How well do first-principles methods describe coesite (SiO2) (C2/c)?

Longitudinal speed of sound: calculated: r2SCAN meta-GGA 8.06 km/s | measured: 8.2 km/s (coesite, 298 K); 7.6 km/s (coesite, polycrystal, bulk density 2.81 g/cm3); 8.19 km/s (Voigt-Reuss-Hill average of measured elastic constants); 7.53 km/s (coesite, polycrystal, bulk density 2.92 g/cm3)
Transverse speed of sound: calculated: r2SCAN meta-GGA 4.64 km/s | measured: 4.6 km/s (coesite, single crystal, 298 K, Hill average from single-crystal constants, Brillouin scattering); 4.59 km/s (Voigt-Reuss-Hill average of measured elastic constants)
Grüneisen parameter at 300 K: calculated: r2SCAN, quasi-harmonic to first order 0.16; first-order quasi-harmonic phonons in HSE06 (with r2SCAN's k-mesh correction) 0.01; PBEsol, quasi-harmonic to first order 0.1 | measured: 0.412 (coesite, 298 K); 0.41 (coesite)
Volume: calculated: r2SCAN+rVV10 11.32 Å³/atom; GGA-PBEsol 11.59 Å³/atom; PET-OMAD-S (machine-learned potential) 11.6 Å³/atom; r2SCAN meta-GGA 11.46 Å³/atom; SevenNet-0 (machine-learned potential) 11.9 Å³/atom; PET-OMat-S+D3(BJ) (machine-learned potential) 11.58 Å³/atom; vdW-DF3-opt1 11.52 Å³/atom; PBE+D3 11.58 Å³/atom; HSE06 hybrid DFT 11.59 Å³/atom; MACE-MPA-0+D3(BJ) (machine-learned potential) 11.59 Å³/atom; non-SCC DFTB (tight binding) 11.01 Å³/atom; PET-MAD-S 1.6+D3(BJ) (machine-learned potential) 11.32 Å³/atom; PBE+D3(BJ) 11.49 Å³/atom; GGA-PBE 11.71 Å³/atom | measured: 11.45 Å³/atom (diffraction)
Density: calculated: r2SCAN0 2.94 g/cm³; r2SCAN+rVV10 2.94 g/cm³; HSE06 hybrid DFT 2.87 g/cm³; GGA-PBEsol 2.864 g/cm³; r2SCAN meta-GGA 2.9 g/cm³ | measured: 2270 kg/m³, or 2.27 g/cm³ (α tridymite); 2.62 g/cm³ (low moganite, 298 K, crystallographic)
Young's modulus: calculated: r2SCAN+rVV10 156 GPa; GGA-PBEsol 140 GPa; r2SCAN meta-GGA 156 GPa | measured: 157.06 GPa (coesite, 298 K, isotropic aggregate average from single-crystal elastic constants)